Simulation summary

CaTiN2 in Pmmn, (100) surface, 9.0 Å film / HSE06 / ionization potential (IP) 4.2 eV
BaCaTe4 in P4/nbm, (100) surface, 3.4 Å film / r²SCAN+D3(BJ)-ATM / ionization potential (IP) 4.7 eV
Na2ZrCl6 in R-3, sheet, 4 layers / HSE06+D3(BJ) / ionization potential (IP) 8.9 eV
SrGeN2 in #14, (001)-oriented surface, 13.1 Å slab / HSE12s+SOC / ionization potential (IP) 3.9 eV
zinc tungstate in #14, (010)-oriented surface, 4.7 Å slab / r²SCAN / ionization potential (IP) 7.5 eV
CdGa4Bi4S in #160, (010)-oriented surface, 4.4 Å slab / HISS / ionization potential (IP) 5.1 eV
In2AlNP2 in #44, (100)-oriented surface, 9.4 Å slab / LAK / ionization potential (IP) 5.3 eV
ordered Sr0.5Ca1.5Ge in #26, (110)-oriented surface, 12.8 Å slab / r²SCAN / ionization potential (IP) 2.5 eV
SrIn2I4 in #12, (100)-oriented surface, 12.2 Å slab / PBEsol / ionization potential (IP) 5.6 eV
B-tantalum pentoxide in #15, (001)-oriented surface, 13.4 Å slab / PBEsol / ionization potential (IP) 8.4 eV
GeAs2Te4 in #166, atomically thin sheet, 2-layer / LDA / ionization potential (IP) 4.8 eV
lithium sulfide in #194, (11-20)-oriented surface, 9.7 Å slab / HSE06@PBE / ionization potential (IP) 5.8 eV
zirconium diselenide in #29, (100)-oriented surface, 13.3 Å slab / rev-vdW-DF2 / ionization potential (IP) 4.4 eV; vs experiment: ZrSe2 (P-3m1): ionisation energy = 6.12 eV (single crystal, (001) face, photoemission)
barium hexafluoronickelate(IV), (11-20)-oriented film, thickness: approx. 11 Å / r²SCAN / ionization potential (IP) 9.0 eV
Pb3S2Se in #15, (010)-oriented surface, 19.0 Å slab / sX-LDA / ionization potential (IP) 4.7 eV
AuCuGa2O4 in P-6m2, (11-20) surface, 6.0 Å film / r²SCAN / ionization potential (IP) 4.9 eV
SrInAlTe4, (100)-oriented film, around 12 Å in thickness, indices relative to the ordered structure's axes / r²SCAN / ionization potential (IP) 5.8 eV
ilmenite-type zinc metastannate in #148, (10-11)-oriented surface, 13.1 Å slab / r²SCAN / ionization potential (IP) 7.0 eV
BeH2 in I-42d, (110) surface, 11.1 Å film / mTASK / ionization potential (IP) 8.7 eV
ordered Ga0.2Al0.8P0.8As0.2 in #44, (100)-oriented surface, 7.8 Å slab / PBEsol+D3(BJ) / ionization potential (IP) 5.6 eV
ordered AlP0.2As0.2Sb0.6 in #44, (010)-oriented surface, 8.4 Å slab / r²SCAN / ionization potential (IP) 5.1 eV
Ag2SiTe3 in #9, (010)-oriented surface, 13.3 Å slab / r²SCAN+D3(BJ)-ATM / ionization potential (IP) 5.4 eV
Ca4InSb in P4/mmm, (101) surface, 12.9 Å film / r²SCAN+SOC / ionization potential (IP) 2.4 eV
KScO2 in #194, (11-20)-oriented surface, 6.4 Å slab / PBEsol / ionization potential (IP) 3.6 eV